Calculated properties

Q: What does r2SCAN0 give for chalcopyrite silver aluminum selenide (-0.8% uniaxial strain along [110])?
A: The computed band gap is 3.29 eV.
Measurements on unstrained AgAlSe2 (chalcopyrite, I-42d) find a band gap of 2.55 eV.

Task: estimate the rev-vdW-DF2 result for N (C2221) (at 0.5 GPa).
Answer: computed band gap 6.88 eV
In experiments on N2 (Pa-3), the optical gap is 8.5 eV (film, 6 K, VUV absorption).